Calculated properties

perovskite CuKF3 (I4/mcm, no. 140) by RPBE → spin contribution to the Cu magnetic moment 0.61 μB [observed: ordered moment 0.49 μB (for Cu)]
CoGa3 (P42/mnm) by optB88-vdW → magnetic moment 0.0 μ_B/atom